First-principles data

Within mBEEF, tetragonal EuLiTeH [P4/nmm, no. 129] is found to have a net spin moment of 1.8 μ_B/atom.

Within r²SCAN, quaternary Heusler MnFeCoGa [F-43m] (1 + 1 superlattice) is found to have a net spin moment of 1.6 μ_B/atom. Experiment gives MnFeCoGa (F-43m) a saturation moment per atom of 0.8 μB (5 K, SQUID magnetometry).